| Formula | Symmetry | Theory | Remark | Result | measured |
|---|---|---|---|---|---|
| Cu₆AuGe | P6̄m2 | MACE-MPA-0 (machine-learned potential) | - | single-crystal elastic constant C44 31.71 GPa; isotropic Poisson ratio (VRH) 0.371; longitudinal wave speed c_L in a polycrystal 4.228 km/s; transverse sound velocity v_t of the polycrystalline aggregate 1.913 km/s; Debye characteristic temperature from elastic data 271.2 K | - |
| ZrTaC | P31m | SevenNet-0 (machine-learned potential) | - | single-crystal elastic constant C44 61.38 GPa; isotropic Poisson ratio (VRH) 0.387; longitudinal wave speed c_L in a polycrystal 5.239 km/s; transverse sound velocity v_t of the polycrystalline aggregate 2.250 km/s; Debye characteristic temperature from elastic data 305.1 K | - |
| 3R delafossite CuYO₂ | - | PBEsol | - | single-crystal elastic constant C44 13.41 GPa; isotropic Poisson ratio (VRH) 0.374 | - |
| AlLiIrZr | F4̄3m | r2SCAN | - | single-crystal elastic constant C44 80.66 GPa; isotropic Poisson ratio (VRH) 0.302; longitudinal wave speed c_L in a polycrystal 5.268 km/s; transverse sound velocity v_t of the polycrystalline aggregate 2.807 km/s; Debye characteristic temperature from elastic data 373.6 K | - |
| gallium(III) oxide | R3̄ | PET-OMAD-S (machine-learned potential) | - | single-crystal elastic constant C44 57.25 GPa; isotropic Poisson ratio (VRH) 0.292; longitudinal wave speed c_L in a polycrystal 6.762 km/s; transverse sound velocity v_t of the polycrystalline aggregate 3.666 km/s; Debye characteristic temperature from elastic data 561.4 K | Ga2O3 (C2/m): Debye temperature 562 K (single crystal, from elastic constants measured by resonant ultrasound spectroscopy); Ga2O3 (β, C2/m): Poisson's ratio 0.295 (single crystal) |
| In2Ga5Sb7 | R3m | PET-OMAD-S (machine-learned potential) | - | single-crystal elastic constant C44 20.03 GPa; isotropic Poisson ratio (VRH) 0.279; empirically estimated Vickers hardness 3.522 GPa; longitudinal wave speed c_L in a polycrystal 3.682 km/s; transverse sound velocity v_t of the polycrystalline aggregate 2.038 km/s; Debye characteristic temperature from elastic data 217.0 K | - |
| ZnRh₂Ir | I4/mmm | SevenNet-0 (machine-learned potential) | doubtful: it relaxed to a cell whose proportions differ from the given one's by over 8% | single-crystal elastic constant C44 101.5 GPa; isotropic Poisson ratio (VRH) 0.429; longitudinal wave speed c_L in a polycrystal 4.550 km/s; transverse sound velocity v_t of the polycrystalline aggregate 1.605 km/s; Debye characteristic temperature from elastic data 223.9 K | - |
| CuSr₂Ge | R3m | SevenNet-0 (machine-learned potential) | - | single-crystal elastic constant C44 1.87 GPa; isotropic Poisson ratio (VRH) 0.306 | - |
| Cu₂SrP | I4̄m2 | PET-OMat-S (machine-learned potential) | - | single-crystal elastic constant C44 28.23 GPa; isotropic Poisson ratio (VRH) 0.287; longitudinal wave speed c_L in a polycrystal 4.558 km/s; transverse sound velocity v_t of the polycrystalline aggregate 2.490 km/s; Debye characteristic temperature from elastic data 304.3 K | - |
| In₂CdGeAs₄ | I4̄2m | PET-OMat-S+D3(BJ) (machine-learned potential) | - | single-crystal elastic constant C44 34.39 GPa; isotropic Poisson ratio (VRH) 0.302; longitudinal wave speed c_L in a polycrystal 4.015 km/s; transverse sound velocity v_t of the polycrystalline aggregate 2.138 km/s; Debye characteristic temperature from elastic data 237.2 K | - |
| chalcopyrite MgSiP2 | I-42d | r2SCAN | - | single-crystal elastic constant C44 57.46 GPa; isotropic Poisson ratio (VRH) 0.293; longitudinal wave speed c_L in a polycrystal 7.580 km/s; transverse sound velocity v_t of the polycrystalline aggregate 4.101 km/s; Debye characteristic temperature from elastic data 495.7 K | - |
| Ga₂BaAs₂ | R3̄m | MACE-MPA-0 (machine-learned potential) | - | single-crystal elastic constant C44 32.82 GPa; isotropic Poisson ratio (VRH) 0.243; longitudinal wave speed c_L in a polycrystal 3.837 km/s; transverse sound velocity v_t of the polycrystalline aggregate 2.235 km/s; Debye characteristic temperature from elastic data 247.1 K | - |